Simulation summary

crystal	symmetry	system	method	remark	result	observed
CsCl-type iron monoaluminide	-	-	LDA	-	atomic volume 11 Å³ per atom	volume 12.32 Å³/atom (diffraction)
ScCu4In	F-43m	+2.4% uniaxial strain along [001]	HSE06	without LO-TO splitting	top zone-centre optical mode 287 cm⁻¹	-